Simulation summary

When the (010) surface of YO2 (C2/m) (9.3 Å film) is calculated with PBEsol, the electron affinity is 1.29 eV.
When La2Pd2O5(101) (P4_2/m) (slab thickness = 8.5 Å) is calculated with PBEsol, the electron affinity is 3.93 eV.
When VPt(110) (P4/mmm) (slab thickness = 13.2 Å) is calculated with HSE06 (remark: doubtful: it includes the strain energy of another functional's geometry), the surface energy is 2.99 J/m2.
When BaBePH (P3m1) is calculated with SevenNet-l3i5 (machine-learned potential), the volume is 17.7 Å³/atom.
When Ba2SrAlO (P4/mmm) is calculated with MACE-MPA-0 (machine-learned potential), the volume is 31.4 Å³/atom.
We ran r²SCAN on Si substituting for Sn in Ba5In2Sn (Fmmm) (1 in 4) and found that its substitution energy is 1.18 eV.
We ran PET-MAD-S 1.6+D3(BJ) (machine-learned potential) on CsLi5Bi2 (P3m1) and found that its bulk modulus is 17 GPa.
When Zr5Ni2 (C2/c) is calculated with SevenNet-0 (machine-learned potential), the lowest optical phonon at the zone centre (negative if imaginary) is 45.51 cm⁻¹.
We ran HSE06 on CuIrS2(11-20) (R-3m) (slab thickness = 10.7 Å) and found that its ionization energy is 5.74 eV.
When a neutral carbon interstitial defect in ScPd2In7 (I4/mmm) (vs. pure elements, 30 atoms/cell) is calculated with HSE06 (remark: doubtful: it includes the strain energy of another functional's geometry), the formation energy is 1.94 eV.
We ran HSE06 on La2PdAl6(10-10) (P-3m1) (slab thickness = 21.0 Å) and found that its calculated band gap is 0.00 eV.
When the (110) face of silver metaborate (AgBO2) (I-42d) (slab thickness = 8.2 Å) is calculated with r²SCAN, the ionization energy is 5.86 eV.
We ran vdW-DF2 on YTi2Pd9 (P4/mmm) and found that its density of states within about 0.4 eV of the Fermi level is 0.294 states/eV per atom.
When an arsenic dopant on a selenium site in Pd2SeS3 (P2_1) (1-in-4 replacement) is calculated with r²SCAN+rVV10, the density of states within about 0.4 eV of the Fermi level is 0.220 states/eV per atom.
We ran PET-OMat-S (machine-learned potential) on MgHfBi (P4/nmm) and found that its shear modulus (Hill average) is 22.88 GPa, its Young's modulus (Hill average) is 60.94 GPa, its elastic constant C11 is 94.45 GPa, its elastic constant C12 is 66.89 GPa, its elastic constant C13 is 25.51 GPa and its elastic constant C33 is 119.5 GPa.
We ran HSE06+D3(BJ) on a nitrogen dopant on a sulfur site (site 1 of 3) in PdNb2S6 (C2/m) (1-in-18 replacement) and found that its density of states within about 0.4 eV of the Fermi level is 0.133 states/eV per atom.
We ran PBEsol on Ba2SrGe6 (Immm) (remark: without LO-TO splitting) and found that its highest zone-center phonon frequency is 263 cm-1.
When Sr2MgAg (P4/mmm) is calculated with mBEEF (remark: doubtful), the mean Fermi velocity is 4.087 10⁵ m/s.
We ran PET-OMat-S (machine-learned potential) on Ti4Mn2Rh4Au2AlGa3 (Fmm2) and found that its shear modulus (Hill average) is 58.48 GPa, its Young's modulus (Hill average) is 157.6 GPa, its highest zone-centre vibration of the computed cell is 343.0 cm⁻¹, its energy of mixing from Ti2MnRh2AuGa2 and Ti2MnRh2AuAl2 in the P-4m2 structure is -0.112 meV/atom, its Poisson's ratio (Hill average) is 0.347 and its longitudinal speed of sound in a polycrystal is 5.095 km/s.
We ran HISS on LuAgTe2 (P-42_1m) and found that its calculated smallest direct gap is 1.683 eV.
When a neutral O vacancy in Ba2TiMoO6 (I4/mmm) (30-atom cell) is calculated with r²SCAN, the mean outward shift of the defect site's first shell of neighbours is 0.106 Å and the largest shift of a host atom is 0.141 Å.
When IrRh5Pt2Al8 (Fmmm) is calculated with PET-OMat-S (machine-learned potential), the volume is 13.9 Å³/atom.
We ran HSE03 on hcp indium metal and found that its volume is 27.0 Å³/atom. Measurements on In (I4/mmm) find a volume of 25.49 Å³/atom (diffraction).
We ran PBEsol+D3(BJ) on cadmium diarsenide (CdAs2) (Pna2_1) and found that its calculated band gap is 0.84 eV. In the lab, CdAs2 (I4122) shows a band gap of 1.0 eV (approximate value, crystalline).